SrNb2O5 (Cmmm) by MACE-MPA-0 (machine-learned potential) -> G_VRH 67.05 GPa, Young's modulus (Voigt–Reuss–Hill average) 178.4 GPa, highest Γ-point phonon frequency of the simulation cell 582.2 cm^-1, polycrystalline Poisson's ratio ν (Hill average) 0.330, longitudinal wave speed c_L in a polycrystal 6.844 km/s, polycrystalline transverse sound velocity 3.446 km/s
IrHgTe4 (P2/m) by PBEsol -> B_0 43 GPa
In4P2NSb (Pmm2) by PET-OMat-S (machine-learned potential) -> B_0 56 GPa
tetragonal double perovskite strontium iron niobate by r2SCAN (remark: not the ground state) -> lattice parameter a 5.592 Å, length of lattice vector c 8.008 Å, crystal density 5.569 g/cm^3, mean distance to the closest neighbouring atom 2.114 Å [experiment: a = 5.608, c = 7.966 Å (X-ray and electron diffraction)]
Y3AuZn2Al3 (P-62m) by WC (remark: doubtful: it includes the strain energy of another functional's geometry) -> E_f -0.63 eV per atom
AgNiS2 (P63/mmc), +0.75% biaxial strain in the (0001) plane by PBEsol+SOC -> electronic density of states near the Fermi level (within about 0.2 eV) 0.656 states/eV per atom
C6H2I4 (P21/c) by LDA (remark: doubtful: it includes the strain energy of another functional's geometry) -> E_f 0.11 eV per atom
Tl2Sc2As2O (I4/mmm) by r2SCAN -> calculated E_g 0.00 eV
CoNi2Cu5 (C2/m) by r2SCAN -> volume per atom 11.2 Å3/atom
Mg2TiAl (P4/mmm) by r2SCAN -> elastic tensor component C13 43.00 GPa, elastic tensor component C33 136.2 GPa, elastic tensor component C44 70.24 GPa, polycrystalline Poisson's ratio ν (Hill average) 0.232
W5Ta (P4/mmm), +1% biaxial strain parallel to (001) by SG4 -> electronic density of states near the Fermi level (within about 0.2 eV) 0.389 states/eV per atom, ΔE vs. the undeformed cell 5.035 meV per atom, average in-plane normal stress (+ tensile, − compressive) 5.106 GPa
PdNi2AuIn2 (Cmmm) by LAK -> electronic density of states near the Fermi level (within about 0.2 eV) 0.562 states/eV per atom
MoRu3Co2 (P-6m2) by MACE-MPA-0 (machine-learned potential) -> elastic tensor component C44 98.24 GPa, polycrystalline Poisson's ratio ν (Hill average) 0.316, longitudinal wave speed c_L in a polycrystal 6.222 km/s, polycrystalline transverse sound velocity 3.228 km/s, Debye characteristic temperature from elastic data 454.9 K
Cu8AgAu (P2/m) by PET-OMat-S (machine-learned potential) -> G_VRH 39.31 GPa, Young's modulus (Voigt–Reuss–Hill average) 107.2 GPa, polycrystalline Poisson's ratio ν (Hill average) 0.364, longitudinal wave speed c_L in a polycrystal 4.250 km/s, polycrystalline transverse sound velocity 1.965 km/s, Debye characteristic temperature from elastic data 278.4 K
AgAl5 (P4/mmm) by PBEsol -> volume per atom 16.3 Å3/atom
β′-TaRu, -0.5% biaxial strain parallel to (100) by WC -> spectral reflectance at 589 nm 52.34 %, refractive index n (λ = 589 nm) 4.274, 589 nm extinction coefficient 2.837, refractive index n (λ = 193 nm) 1.265, 193 nm extinction coefficient 3.160
HfIr3 (Pm-3m) by HISS -> volume per atom 15.1 Å3/atom [experiment: volume = 15.13 Å³/atom (diffraction)]
FeAlGe (Pnma) by r2SCAN -> B_0 149 GPa
Mo2Se3Te (P-1), P-1 order with 46% unlike pairs by r2SCAN -> electronic density of states near the Fermi level (within about 0.4 eV) 0.262 states/eV per atom
B1 barium sulfide, +2.4% biaxial strain in (111), no Poisson relaxation by HSE06 -> calculated E_g^dir 3.365 eV [experiment: unstrained BaS (NaCl structure, Fm-3m): smallest direct gap = 3.94 eV (2 K, at X)]
ZnHfO3 (R-3) by PBEsol -> elastic tensor component C33 223.1 GPa, elastic tensor component C44 26.81 GPa, polycrystalline Poisson's ratio ν (Hill average) 0.389, longitudinal wave speed c_L in a polycrystal 5.157 km/s, polycrystalline transverse sound velocity 2.198 km/s, Debye characteristic temperature from elastic data 328.6 K
Pb2Ti3O8 (C2/m) by PBEsol -> E_f -2.56 eV per atom
Sr3Tl (P4/mmm) by HSE12s (remark: doubtful) -> electronic density of states near the Fermi level (within about 0.2 eV) 0.620 states/eV per atom
LaNiO6Br (P312) by HSE06 (remark: not the ground state; doubtful: two programs disagree under PBEsol) -> volume per atom 12.6 Å3/atom